DFT-PBEsol predicts that the Ag-Au-Zn compound Ag3AuZn in No. 15 has a density of electronic states g(E) within roughly 0.2 eV on either side of the Fermi level of 0.290 states/eV per atom. DFT-PBEsol predicts that B2 C2 La3 N2 in No. 12 (under biaxial strain of +1% in the (100) plane) has a density of electronic states g(E) within roughly 0.2 eV on either side of the Fermi level of 0.228 states/eV per atom, an elastic strain energy of 1.641 meV atom⁻¹ and a ⟨σ_∥⟩ (tension positive) of 1.794 GPa. r²SCAN+rVV10 predicts that the Co-Rh compound CoRh in No. 62 (in the CoNi lattice) has a density of electronic states g(E) within roughly 0.2 eV on either side of the Fermi level of 1.047 states/eV per atom, an electron spin polarization in an energy window around E_F of 16.76 % and a largest atomic spin magnetic moment of 1.849 Bohr magnetons. TASK predicts that Ba2Zn2GeSn in P-6m2 (-1.5% uniaxial strain along [0001]) has a density of electronic states g(E) within roughly 0.2 eV on either side of the Fermi level of 0.128 states/eV per atom. DFT-PBEsol gives Ag3Cl5 (silver chloride) in No. 12 (+3% [010] uniaxial strain, lateral dimensions fixed) a density of electronic states g(E) within roughly 0.2 eV on either side of the Fermi level of 0.281 states/eV per atom, an elastic strain energy of 1.112 meV atom⁻¹ and a uniaxial stress (tension positive) of 0.620 GPa. DFT-PBEsol gives Hf4InC2Sb in P-6m2 (at 5 GPa) (remark: doubtful: the average over energy may be far from the value at the Fermi level itself, and can even change the other way) a density of electronic states g(E) within roughly 0.2 eV on either side of the Fermi level of 0.319 states/eV per atom. revTPSS gives the V-Rh compound VRh in No. 65 a density of electronic states g(E) within roughly 0.2 eV on either side of the Fermi level of 0.721 states/eV per atom and an average Fermi velocity of 2.791 10⁵ m/s. MS2 gives the Mg-Sc-Ta compound MgScTa in No. 107 a density of electronic states g(E) within roughly 0.2 eV on either side of the Fermi level of 0.563 states/eV per atom and an average Fermi velocity of 2.671 10⁵ m/s. WC gives CrMoO6 (chromium molybdenum oxide) in No. 123 a density of electronic states g(E) within roughly 0.2 eV on either side of the Fermi level of 0.481 states/eV per atom. DFT (r2SCAN) gives La6In2GaGe in F222 a density of electronic states g(E) within roughly 0.2 eV on either side of the Fermi level of 0.663 states/eV per atom. hybrid DFT (HSE06) gives Ti2SiPTe2 in P-4m2 a density of electronic states g(E) within roughly 0.2 eV on either side of the Fermi level of 0.252 states/eV per atom. hybrid DFT (HSE06) predicts that Co2AgSb4 (cobalt silver antimonide) in No. 166 has a density of electronic states g(E) within roughly 0.2 eV on either side of the Fermi level of 0.299 states/eV per atom, an isotropic shear modulus μ (Hill approximation) of 28.92 GPa, a VRH Young's modulus of 78.82 GPa, a single-crystal elastic constant C11 of 149.5 GPa, a single-crystal elastic constant C12 of 88.23 GPa and a single-crystal elastic constant C13 of 71.18 GPa. DFT (r2SCAN) predicts that Cu1 Ge1 Hf1 Si1 in No. 129 has a density of electronic states g(E) within roughly 0.2 eV on either side of the Fermi level of 0.371 states/eV per atom. vdW-DF-cx predicts that Ba1 Mn2 N1 P1 in No. 63 (remark: not the ground state) has a density of electronic states g(E) within roughly 0.2 eV on either side of the Fermi level of 0.765 states/eV per atom, an electron spin polarization in an energy window around E_F of -27.37 % and a largest atomic spin magnetic moment of 1.208 Bohr magnetons. DFT-PBEsol gives Hf5TaVC3 (hafnium tantalum vanadium carbide) in No. 156 (at p = 4.5 GPa) a density of electronic states g(E) within roughly 0.2 eV on either side of the Fermi level of 0.562 states/eV per atom, an electron spin polarization in an energy window around E_F of -0.74 % and a largest atomic spin magnetic moment of 0.859 Bohr magnetons. DFT-PBEsol predicts that Co4Pd in I4/mmm (-1.5% biaxial strain in the (100) plane) has a density of electronic states g(E) within roughly 0.2 eV on either side of the Fermi level of 1.045 states/eV per atom, an electron spin polarization in an energy window around E_F of -70.09 %, a largest atomic spin magnetic moment of 1.798 Bohr magnetons, an elastic strain energy of 6.739 meV atom⁻¹ and a ⟨σ_∥⟩ (tension positive) of -6.676 GPa. hybrid DFT (HSE06) gives Al1 As1 Ba6 Sb1 in No. 174 a density of electronic states g(E) within roughly 0.2 eV on either side of the Fermi level of 0.589 states/eV per atom. DFT (r2SCAN) predicts that Sc2TaC2 in C2/c (-1% biaxial strain in the (001) plane) has a density of electronic states g(E) within roughly 0.2 eV on either side of the Fermi level of 0.345 states/eV per atom, an elastic strain energy of 3.112 meV atom⁻¹ and a ⟨σ_∥⟩ (tension positive) of -3.509 GPa. vdW-DF-cx gives K2NiF4-type La2NiO4 (applied [100]–[001] shear of +1.8%) (remark: not the ground state) a density of electronic states g(E) within roughly 0.2 eV on either side of the Fermi level of 0.238 states/eV per atom, an electron spin polarization in an energy window around E_F of -19.49 % and a largest atomic spin magnetic moment of 0.659 Bohr magnetons. Measurements on unstrained La2NiO4 (P42/ncm) find an ordered moment of 1.7 μB (for Ni, roughly). MS0 predicts that the Co-Ga compound Co2Ga3 in No. 164 (uniaxial strain ∥ [0001]: +1%) has a density of electronic states g(E) within roughly 0.2 eV on either side of the Fermi level of 0.823 states/eV per atom. hybrid DFT (HSE06) gives the Zr-Mn-Zn-Hg compound ZrMnZn3Hg in No. 160 (uniaxial strain ∥ [0001]: +0.8%) a density of electronic states g(E) within roughly 0.2 eV on either side of the Fermi level of 0.455 states/eV per atom, an electron spin polarization in an energy window around E_F of -23.74 % and a largest atomic spin magnetic moment of 4.029 Bohr magnetons. WC gives Nb3Au5 in P4/mmm a density of electronic states g(E) within roughly 0.2 eV on either side of the Fermi level of 0.829 states/eV per atom. DFT-PBEsol gives Sr2CoGe in R3m (-2% uniaxial strain along [0001]) a density of electronic states g(E) within roughly 0.2 eV on either side of the Fermi level of 1.044 states/eV per atom. r²SCAN+rVV10 gives MoOBr2 in C2/m a density of electronic states g(E) within roughly 0.2 eV on either side of the Fermi level of 0.385 states/eV per atom.